Simulation summary

[GW (G0W0 from PBEsol)] GeTiO₃ (space group No. 38): calculated energy band gap = 3.68 eV
[HSE06@PBE] CLYC (Cs₂LiYCl₆), biaxially strained by +1% in the (110) plane, cell otherwise fixed: calculated energy band gap = 6.56 eV [experiment: unstrained Cs2LiYCl6 (Fm-3m): band gap 7.5 eV (estimate from optical spectroscopy)]
[SCAN] cesium scandium phosphide (CsSc₂P₂) (space group No. 139): calculated energy band gap = 0.00 eV
[PBE0] orthorhombic tridymite (SiO₂) (space group No. 20): calculated energy band gap = 8.07 eV [experiment: SiO2 (quartz, P3121): band gap 9.0 eV (approximate)]
[PBE0@PBE] HfSSe (space group P3m1), +1% biaxial strain in the (0001) plane, other dimensions held: calculated energy band gap = 2.17 eV
[HSE03] aluminum antimonide (AlSb) (space group No. 216): calculated energy band gap = 1.72 eV [experiment: band gap 1.63 eV (zincblende)]
[vdW-DF-C09] chromium niobium molybdenum nitride (Cr₂NbMoN₄) (space group No. 156), (0001) in-plane biaxial strain of +1%: calculated energy band gap = 0.00 eV
[revTPSS] SnSi₂O₆ (space group No. 5): calculated energy band gap = 3.58 eV
[DFT (PBE)] rock-salt NaCl: calculated energy band gap = 5.05 eV [experiment: band gap 8.61 eV (NaCl structure)]
[DFT-LDA] intermetallic YHg (space group No. 225): calculated energy band gap = 0.00 eV
[HSE06@PBE] ordered Mg₀.₂₅Zn₀.₇₅O (space group No. 38), -3.6% axial strain along [010] at fixed cross-section: calculated energy band gap = 3.05 eV [experiment: Mg0.25Zn0.75O (alloy, P63mc): band gap 3.83 eV (film, optical absorption)]
[DFT (r2SCAN)] CdZn₃S₃Se (space group No. 8), (001) in-plane biaxial strain of -0.8%: calculated energy band gap = 2.08 eV
[HSE06@PBE] Al₂GeSiO₇ (space group No. 8), biaxially strained by +1% in the (001) plane, cell otherwise fixed: calculated energy band gap = 5.20 eV
[DFT (PBEsol)] LaPb2TaO6 (space group C2/m), +2.4% biaxial strain in the (001) plane, other dimensions held: calculated energy band gap = 1.93 eV
[DFT (PBEsol)] 27R-SiC (space group No. 160), -1.6% axial strain in the [112̄0] direction: calculated energy band gap = 1.73 eV [experiment: unstrained SiC (phase not stated): band gap 2.3 eV (298 K, one of two polymorphs)]
[SCAN] ordered GeSe₀.₂₅Te₀.₇₅ (space group No. 12): calculated energy band gap = 0.24 eV